First-principles data

With r2SCAN, we obtain for NaMnSi2O6 pyroxene a largest spin moment on one atom of 3.448 μB. With v2-sregTM, we obtain for a (110) slab of TaVRuAl (space group F-43m) (6.6 Å slab) a work function of 4.68 eV. With r2SCAN, we obtain for La2FeGaC (space group P4/mmm) a volume of 21.8 Å³/atom. Calculations on a (100) slab of HfVGa (space group P4/nmm) (7.4 Å slab) with PET-MAD-S 1.6 (machine-learned potential) yield a surface energy of 2.41 J/m2. With HSE06, we obtain for barium incorporated on the cesium sublattice (BaCs) in Cs2MgSnTe4 (space group I-42m) (1/8 substitution) a calculated widest gap near the Fermi level of 1.587 eV and a calculated gap between filled and empty levels of 0.000 eV. Calculations on SrCaPd2O6 (space group Amm2) with LDA yield an electron effective mass of 1.08 m_e. With DD-RSH-CAM, we obtain for cobalt incorporated on the aluminum sublattice (CoAl) in zinc-blende AlN (doped with 12.5% cobalt) (remark: doubtful) a calculated widest gap near the Fermi level of 2.932 eV. Experiment gives undoped AlN (zincblende, F-43m) a band gap of 5.34 eV. With r2SCAN, we obtain for a (001) slab of baddeleyite (ZrO2) (5.2 Å slab) an ionization potential of 7.41 eV. Calculations on ZnIn2SeS3 (space group Cm) with PET-OMat-S (machine-learned potential) yield a formation energy of -0.63 eV/atom. With r2SCAN+D3(BJ), we obtain for a sheet of ZrSn2S4Se2 (space group C2/m) (1 layer thick) a hole mass (harmonic mean over directions) of 0.472 m_e. With MACE-MPA-0 (machine-learned potential), we obtain for MgPbSe2 (space group R3m) a formation energy of -0.84 eV/atom. Calculations on LiSn3BiTe5 (space group R3m) with HSE06 yield a formation energy of -0.39 eV/atom. With vdW-DF2, we obtain for the (001) surface of Cu3ZnAl2 (space group Imma) (18.8 Å film) a density of states within about 0.2 eV of the Fermi level of 0.221 states/eV per atom. With PBEsol, we obtain for the (110) surface of Ni4Zn (space group I4/m) (3.9 Å film) a mean distance to the nearest neighbour of 2.361 Å, a distance between the film's outermost nuclei of 2.886 Å and a shortest distance between two atoms of 2.348 Å. With EAM (force field), we obtain for a (100) slab of Ta2Mo (space group C2/m) (8.0 Å slab) a surface energy of 2.44 J/m2. Calculations on TiTaWRu (space group P4mm) with mTASK yield a density of states within about 0.2 eV of the Fermi level of 0.507 states/eV per atom and a mean Fermi velocity of 5.164 10⁵ m/s. With PBEsol, we obtain for lithium incorporated on the copper sublattice (LiCu) (site 1 of 2) in Cu6InGa (space group P-6m2) (1/36 substitution) a substitution energy of -0.35 eV. With r2SCAN, we obtain for a (001) slab of Ni2Cu (space group I41/amd) (10.5 Å slab) a density of states within about 0.2 eV of the Fermi level of 0.899 states/eV per atom and a largest spin moment on one atom of 0.704 μB. With HSE06, we obtain for a (100) slab of Au3Ge2 (space group P-1) (19.5 Å slab) a density of states within about 0.2 eV of the Fermi level of 0.292 states/eV per atom. With r2SCAN, we obtain for YZn2Ga2 (space group I4/mmm) a density of states within about 0.2 eV of the Fermi level of 0.220 states/eV per atom. With PBEsol, we obtain for a (110) slab of triclinic CuWO4 (space group P-1) (3.4 Å slab) (remark: not the ground state) a calculated band gap of 0.42 eV. In experiments on bulk CuWO4 (triclinic, wolframite-related, P-1), the band gap is 2.3 eV (300 K, optical absorption). Calculations on substitutional tungsten (WPd) in Pd (space group Fm-3m) (1/27 substitution) with r2SCAN yield a substitution energy of -1.34 eV. With HSE06, we obtain for a (10-10) slab of Zr6CuTe2 (space group P-62m) (19.7 Å slab) (remark: doubtful: it includes the strain energy of another functional's geometry) a surface energy of 1.47 J/m2. With r2SCAN+D3(BJ)-ATM, we obtain for a neutral missing yttrium atom (VY) (13-fold site) in a sheet of Y2OBr2 (20-atom supercell) (remark: doubtful) a work function of 4.23 eV.